Computed values

[LDA] CaMgZnAl (space group No. 216) (remark: without LO-TO splitting): ω_max(Γ) = 266 cm-1
[PBEsol] TiRh3 (space group Pm-3m): average DOS within approximately ±0.2 eV of the Fermi level = 0.905 states/eV per atom, avg. Fermi velocity v_F = 4.110 10⁵ m/s
[GFN1-xTB (tight binding)] ordered Sn0.5Ge0.25Si0.25 (space group No. 156): atomic volume = 27.6 A^3/atom
[PBEsol] La3CuN3 (space group P4/mmm): lowest Γ-point phonon frequency excluding acoustic modes (imaginary reported as negative) = 88.57 cm-1, phonon contribution to the basal-plane electrical resistivity at 300 K = 19.72 μΩ-cm, phonon-induced electrical resistivity in the c direction at 300 K = 44.58 μΩ-cm, electron-phonon coupling constant λ = 0.245, electron mean free path at 300 K = 11.61 nm
[PBEsol] CuTl2PS2 (space group No. 119) (remark: without LO-TO splitting): ω_max(Γ) = 282 cm-1
[r2SCAN] CaPd3B (space group No. 99) (remark: without LO-TO splitting): ω_max(Γ) = 524 cm-1
[PBEsol] Mg2CdZn3O6 (space group No. 156), +1.6% (10-10) biaxial strain: strain energy = 4.502 meV atom⁻¹, mean biaxial stress (tension positive) = 4.340 GPa
[LDA] RuO2 (space group Pnnm), on the lattice of RuN2: calculated VBM–CBM gap = 0.00 eV [measured: unstrained RuO2 (P42/mnm): band gap = 0 eV (a metal, no gap)]
[LDA] Co2Si (space group No. 225), in the Ir2Si lattice (remark: without LO-TO splitting): ω_max(Γ) = 293 cm-1
[PET-OMat-S (machine-learned potential)] Ga3Al2P3Sb2 (space group Imm2), -2% biaxial strain in the (001) plane (remark: without LO-TO splitting): ω_max(Γ) = 412 cm-1
[r2SCAN] ScInY2N4 (space group No. 12) (remark: without LO-TO splitting): ω_max(Γ) = 583 cm-1
[LDA] ReIr5 (space group No. 65), +3% (001) biaxial strain: atomic volume = 14.4 A^3/atom
[PBEsol] Pd3CuAg2O6 (space group No. 10): Θ_D (elastic) = 260.6 K
[r²SCAN+rVV10] K2SnSeTe (space group No. 11): electron band mass = 0.35 m_0
[WC] CdZn2Ga (space group No. 123): calculated VBM–CBM gap = 0.00 eV
[GFN1-xTB (tight binding)] SiSn (space group P3m1): lowest Γ-point phonon frequency excluding acoustic modes (imaginary reported as negative) = 28.77 cm-1